Hg5SeTe4 (Cm), -0.5% biaxial strain in the (001) plane by DFT-PBEsol => calculated band gap 0.0 eV
cubic gadolinium sesquioxide by rigid-ion Morse (force field) => cell volume per atom 16 Å3/atom; vs measured: volume 15.80 Å³/atom (293 K, diffraction)
Cd₅Pd₅Sr₂ (P6̄m2, No. 187), +2.4% biaxial strain in the (0001) plane by DFT-PBEsol => average DOS within approximately ±0.4 eV of the Fermi level 0.420 states/eV per atom, mean in-plane stress (negative in compression) 2.601 GPa
HfO₆Pb₂Sn (I4/m, No. 87) by DFT-PBEsol => ρ 9.901 g/cm³, nearest-neighbor distance averaged over all atoms 2.176 Å, a-axis lattice constant 5.729 Å, cell length c 8.255 Å, average Sn-site bond length (6 nearest neighbors) 2.063 Å
NaS₃Ta (R3c, No. 161) by hybrid DFT (HSE06) => calculated Eg^dir 1.422 eV
C₆SiTa₅V₂ (R3m, No. 160), +3% biaxial strain in the (0001) plane, other dimensions held by DFT-PBEsol => average DOS within approximately ±0.4 eV of the Fermi level 0.476 states/eV per atom, ΔE vs. the undeformed cell 38.99 meV per atom, mean in-plane stress (negative in compression) 17.53 GPa
B2 MnNi (Pm3̄m, No. 221), at 10 GPa by rSCAN => net magnetization 2.3 μB per atom
HgAlO2 (R-3m) by rSCAN => average DOS within approximately ±0.2 eV of the Fermi level 0.345 states/eV per atom, average band velocity magnitude at EF 3.772 10⁵ m/s